DFT results

Compound, Symmetry, Theory, V/N [Å³ per atom], observed
Nb₆Mo₃Rh, No. 11, DFT-r2SCAN, 16.8, -
C₁₂H₁₅ClO₃, No. 2, r2SCAN+rVV10, 8.8, -
EuNpO4, R-3m, DFT-r2SCAN, 13.1, -
BaPt₄Sn₂, No. 140, DFT-r2SCAN, 21.1, -
Ag₃SiTe₄, No. 121, r2SCAN+rVV10, 29.9, -
Ba₃CoN₃, No. 176, DFT-r2SCAN, 22.8, -
SrZnSbI, No. 166, r2SCAN+rVV10, 33.1, -
SrGa2Si2O8, P21/c, DFT-r2SCAN, 13.8, SrGa2Si2O8 (C2/c): volume = 13.97 Å³/atom (diffraction)
Rb₃SmEr₂S₆, No. 12, r2SCAN+rVV10, 26.9, -
CsIr2Sb2, I4/mmm, r2SCAN+rVV10, 27.3, -
LaScCu₃, No. 63, DFT-r2SCAN, 19.4, -
LaScMgSn₂, No. 119, DFT-r2SCAN, 27.1, -